Simulation summary

At the DFT-LDA level, TiV₃O₈ in No. 12 shows a magnetic moment of 0.23 μB per atom.
At the GGA-PBEsol level, Mn₃Fe₅ in No. 35 (at 12 GPa) shows a magnetic moment of 1.51 μB per atom.
According to optB86b-vdW, V₂SSe₃ in No. 156 (+2% biaxial strain in the (0001) plane) has a magnetic moment of 0.28 μB per atom.
At the GGA-PBE level, Mn₂P in No. 189 shows a magnetic moment of 1.16 μB per atom.
At the GGA-PBEsol level, CuAu-type NiPt shows a magnetic moment of 0.53 μB per atom. Measurements on Ni0.5Pt0.5 (alloy, Fm-3m) find a saturation moment per atom of 0.22 μB (average moment per atom).
According to GGA-PBEsol, WMn₃Co₄P₄ in No. 6 (+2.25% biaxial strain in the (100) plane) has a magnetic moment of 0.82 μB per atom.
According to GGA-PBEsol, FeSbO₄ in No. 65 (+1.2% uniaxial strain along [010]) has a magnetic moment of 0.00 μB per atom.
According to r2SCAN meta-GGA, brunogeierite (GeFe₂O₄) has a magnetic moment of 1.14 μB per atom.
At the DFT-LDA level, NiIrCl₆ in No. 5 (-4.5% uniaxial strain along [100]) shows a magnetic moment of 0.13 μB per atom.
According to GGA-PBEsol, Ni has a magnetic moment of 0.64 μB per atom. When it is measured, the saturation moment per atom is 0.6 μB (fcc).
At the DFT-LDA level, Mn₂NiGaN in No. 123 (+3.6% shear strain between [001] and [100]) shows a magnetic moment of 0.58 μB per atom.
At the PBE+D3(BJ) level, VPtSe₄ in No. 10 shows a magnetic moment of 0.21 μB per atom.
According to GGA-PBEsol, NiAl2O4 in Fd-3m (+0.75% uniaxial strain along [110]) has a magnetic moment of 0.29 μB per atom.
At the GGA-PBE level, Ba₂NiMoO₆ in No. 225 (on the lattice of Sr2NiMoO6) shows a magnetic moment of 0.20 μB per atom.
According to vdW-DF-C09, IrNi₂Cu₂ in No. 139 has a magnetic moment of 0.22 μB per atom.
At the GGA-PBE level, VMn₂Al in No. 123 (remark: doubtful) shows a magnetic moment of 0.50 μB per atom. As measured, VMn2Al (Fm-3m) has a net moment of 0.485 μB/atom (at 5 K, by magnetisation measurements).
According to GGA-PBE, Y₂Co₂In in No. 127 has a magnetic moment of 0.18 μB per atom.
According to r2SCAN meta-GGA, TiPtAl₂ in No. 225 has a magnetic moment of 0.56 μB per atom.
At the optB88-vdW level, CrSbI in No. 187 shows a magnetic moment of 1.05 μB per atom.
According to GGA-PBEsol, CaCu5-type LaCo₅ in No. 191 has a magnetic moment of 1.16 μB per atom. Experiment gives it a saturation moment per atom of 1.18 μB (CaCu5 type).
According to GGA-PBEsol, Bi₂FeAlO₆ in No. 87 has a magnetic moment of 0.10 μB per atom.
According to GGA-PBE, LuMnIn₂Ga₂ in No. 63 has a magnetic moment of 0.52 μB per atom.
At the LAK level, Ti₃Co₃Ge₂Si in No. 189 shows a magnetic moment of 0.35 μB per atom.
According to PBEsol+U, alpha-HFeO₂ (+3% biaxial strain in the (010) plane, other dimensions held) has a magnetic moment of 0.00 μB per atom.
According to WC, Mn6ZnPbC2 in P4/mmm (on the lattice of Mn6ZnGaC2) has a magnetic moment of 0.80 μB per atom.
According to GGA-PBEsol, GdPtHgMg in No. 216 (at 1.5 GPa) has a magnetic moment of 1.78 μB per atom.
At the DFT-LDA level, CoPt₇Ni₆ in No. 12 (+1.5% uniaxial strain along [001], other dimensions held) shows a magnetic moment of 0.50 μB per atom.
At the GGA-PBEsol level, Co₂NiCu₂Al₅ in No. 99 (+0.75% biaxial strain in the (001) plane) shows a magnetic moment of 0.07 μB per atom.
According to GGA-PBE, MnNi₂Si in No. 225 has a magnetic moment of 0.99 μB per atom.
According to GGA-PBEsol, gamma′-Fe₄C in No. 221 (+2.4% uniaxial strain along [110]) has a magnetic moment of 1.60 μB per atom.
At the GGA-PBEsol level, an isolated sheet of VCrCl₆ (+0.75% biaxial strain in its plane) shows a magnetic moment of 0.62 μB per atom.
At the GGA-PBEsol level, Fe₂CoNi₃B₆ in No. 38 shows a magnetic moment of 0.19 μB per atom.